Calculated properties

MS2 predicts that NiSi (Pmmn) (-3% uniaxial strain along [001]) has a cell volume per atom of 11.1 Å^3/atom. Measurements on unstrained NiSi (Pnma) find a volume of 12.09 Å³/atom (diffraction).
PBE gives orthorhombic AuSn$_2$ (Pbca) (biaxial ε$_∥$ = -0.75%, (001) plane) a density of states within about 0.4 eV of the Fermi energy of 0.400 states/eV per atom, a total energy per atom referenced to zero strain of 1.000 meV/atom and a ⟨σ$_∥$⟩ (tension positive) of -0.867 GPa.
PBEsol gives Na2CoGaO4 (C2/m) (+2.4% uniaxial strain along [010]) a cell volume per atom of 9.9 Å^3/atom.
PBE gives monoclinic AlC$_4$GaMn$_4$ (C2/m) (constrained to the Mn$_4$GaAlB$_4$ lattice) a density of states within about 0.2 eV of the Fermi energy of 0.610 states/eV per atom, a near-E$_F$ spin polarization of -21.54 % and a largest on-site spin moment of 1.584 μB.
PBE gives tetragonal NbO$_5$Ta (I4mm) (remark: doubtful: it includes the strain energy of another functional's geometry) a ΔH$_f$ of -2.65 eV per atom.
PBEsol gives trigonal CHfN$_2$Ti$_2$ (P3m1) a ΔH$_f$ of -1.62 eV per atom.
PBE gives Sc3InN4 (R-3m) (+3.6% uniaxial strain along [1-100]) a harmonic mean of the directional hole effective masses of 0.404 mₑ, a total energy per atom referenced to zero strain of 14.60 meV/atom and a uniaxial stress (+ tensile, − compressive) of 10.76 GPa.
PBEsol gives hexagonal AsAu$_2$GaGd$_2$ (P-6m2) a cell volume per atom of 21.1 Å^3/atom.